When Ni2TbB2 (C2/c) is calculated with PBE, the mean atomic volume is 12.2 Å^3/atom. Measurements on it find a volume of 12.12 Å³/atom (diffraction). We ran LDA on TaTiPb2O6 (P4/mmm) ([100] axis strained uniaxially by -0.5%) (remark: doubtful) and found that its magnetic moment per atom is 0.00 μ_B/atom. We ran PET-OMat-S (machine-learned potential) on MgSiAs2 (Pna21) (remark: without LO-TO splitting) and found that its highest Γ-point phonon frequency is 391 1/cm. When InScY2N4 (Cmme) is calculated with PET-OMat-S+D3(BJ) (machine-learned potential), the formation energy is -1.42 eV atom⁻¹.